PtSiCSn (R3m), substitutional As on the Sn site (As_Sn) (3-fold site), doped with 12.5% arsenic by rev-vdW-DF2 => lattice parameter along the a axis 3.263 Å, c-axis length 41.80 Å, mean distance between the dopant and its 3 nearest neighbours 1.963 Å, ΔV_atom/V_atom -2.048 %
Si4C2SnGe (Pm), substitutional As on the Ge site (As_Ge), site fraction 1/4 by GGA-PBE => lattice parameter along the a axis 5.111 Å, length of lattice vector b 3.689 Å, c-axis length 7.264 Å, mean distance between the dopant and its 3 nearest neighbours 2.192 Å, ΔV_atom/V_atom 0.598 %
ZrHfSr2O6 (P4/mbm) by GGA-PBE => lattice parameter along the a axis 5.797 Å, c-axis length 8.365 Å
orthorhombic magnesium silicon nitride by r²SCAN => lattice parameter along the a axis 5.269 Å, length of lattice vector b 6.447 Å, c-axis length 4.982 Å [measured: a = 5.272, b = 6.473, c = 4.986 Å (300 K, time-of-flight neutron powder diffraction, on the paper's own axes)]
willemite-II silicon nitride, substitutional O on the N site (O_N), site fraction 1/16 by GGA-PBEsol => lattice parameter along the a axis 6.490 Å, mean distance between the dopant and its 3 nearest neighbours 1.825 Å, ΔV_atom/V_atom 0.783 %
WTiSiGe (Pmm2) by r²SCAN => lattice parameter along the a axis 3.098 Å, length of lattice vector b 8.062 Å, c-axis length 4.839 Å
CdPd5As (P4/mmm), substitutional Zn on the Pd site (Zn_Pd) (12-fold site), doped with 10% zinc by r²SCAN => lattice parameter along the a axis 4.040 Å, c-axis length 6.932 Å, mean distance between the dopant and its 12 nearest neighbours 2.824 Å, ΔV_atom/V_atom -0.275 %
Al6MoTi (C2/m) by GGA-PBE => lattice parameter along the a axis 9.307 Å, length of lattice vector b 3.802 Å, c-axis length 7.670 Å, density 4.103 g/cm^3, mean NN distance 2.697 Å, β (conventional cell) 114.2 deg
ZnHgSeTe (P3m1) by GGA-PBEsol => lattice parameter along the a axis 4.277 Å, c-axis length 7.155 Å
AlIn4P4Sb (I-4) by GGA-PBEsol => lattice parameter along the a axis 9.323 Å, c-axis length 5.904 Å, density 4.737 g/cm^3, mean NN distance 2.489 Å, smallest interatomic separation 2.392 Å
sulphur (P3121) by PBE+D3(BJ) => lattice parameter along the a axis 4.332 Å, c-axis length 4.425 Å, density 2.220 g/cm^3, mean NN distance 2.082 Å, mean separation ⟨d⟩ between sulfur and its 2 closest neighbors 2.082 Å [measured: S (S8 molecular solid, Fddd): density 2.07 g/cm³ (298 K)]
MoWS4 (Pm) by PBE+D3(BJ) => lattice parameter along the a axis 5.465 Å, length of lattice vector b 3.155 Å, c-axis length 6.278 Å, density 6.541 g/cm^3, mean NN distance 2.402 Å, β (conventional cell) 106.9 deg
Pb2SSe (P4/mmm) by GGA-PBEsol => lattice parameter along the a axis 4.249 Å, c-axis length 6.004 Å
Al3PAs2 (P3m1), substitutional Sn on the Al site (Sn_Al) (next to 3 As and 1 P), doped with 3.7% tin by GGA-PBEsol => lattice parameter along the a axis 3.975 Å, c-axis length 9.742 Å, mean distance between the dopant and its 4 nearest neighbours 2.582 Å, ΔV_atom/V_atom 0.660 %
Pt2GeSi (P21/m) by GGA-PBE => lattice parameter along the a axis 5.743 Å, length of lattice vector b 3.669 Å, c-axis length 6.139 Å, density 12.60 g/cm^3, mean NN distance 2.464 Å, β (conventional cell) 90.28 deg
TaNbC2 (R-3m) by GGA-PBE => lattice parameter along the a axis 3.168 Å, c-axis length 15.54 Å, density 10.99 g/cm^3, mean NN distance 2.236 Å, smallest interatomic separation 2.231 Å
titanium aluminide (P-6m2), substitutional Pb on the Al site (Pb_Al), site fraction 1/18 by r²SCAN => lattice parameter along the a axis 2.893 Å, c-axis length 4.630 Å, mean distance between the dopant and its 12 nearest neighbours 2.948 Å, ΔV_atom/V_atom 1.714 %
AlInO3 (R32), substitutional Cd on the In site (Cd_In), site fraction 1/8 by GGA-PBE => lattice parameter along the a axis 5.252 Å, c-axis length 13.76 Å, mean distance between the dopant and its 6 nearest neighbours 2.301 Å, ΔV_atom/V_atom 0.448 %
TiSiC2 (R3m) by GGA-PBE => lattice parameter along the a axis 3.192 Å, c-axis length 16.11 Å, density 3.504 g/cm^3, mean NN distance 1.939 Å, mean separation ⟨d⟩ between titanium and its 4 closest neighbors 2.026 Å
Zn3HgS4 (Pm), substitutional Al on the Zn site (Al_Zn) (site 1 of 3), 16.7% aluminum, +2% biaxial epitaxial strain on (010), i.e. {11-20} referred to the hexagonal parent cell by GGA-PBEsol => lattice parameter along the a axis 6.490 Å, length of lattice vector b 3.820 Å, c-axis length 6.861 Å, mean distance between the dopant and its 4 nearest neighbours 2.324 Å, ΔV_atom/V_atom 0.927 %
NiCoB2 (Amm2), substitutional C on the B site (C_B) (next to 2 B), doped with 12.5% carbon by GGA-PBEsol => lattice parameter along the a axis 2.924 Å, length of lattice vector b 2.947 Å, c-axis length 7.133 Å, mean distance between the dopant and its 2 nearest neighbours 1.668 Å, ΔV_atom/V_atom -0.310 %
LiAsSe2 (C2/m), substitutional P on the As site (P_As), site fraction 1/8 by r²SCAN => lattice parameter along the a axis 7.887 Å, length of lattice vector b 7.956 Å, c-axis length 5.729 Å, mean distance between the dopant and its 3 nearest neighbours 2.326 Å, ΔV_atom/V_atom -0.404 %
TiGaSb (Fdd2) by GGA-PBEsol => lattice parameter along the a axis 5.257 Å, length of lattice vector b 9.209 Å, c-axis length 8.905 Å, density 7.375 g/cm^3, mean NN distance 2.734 Å, smallest interatomic separation 2.722 Å
SnSSe (P-3m1), Ta substituting for Sn, under -0.8% of biaxial strain in the (0001) plane (on the ordered crystal's own axes), 25% Ta by PBE+D3(BJ) => lattice parameter along the a axis 3.725 Å, c-axis length 11.70 Å, mean distance between the dopant and its 6 nearest neighbours 2.596 Å, ΔV_atom/V_atom -1.389 %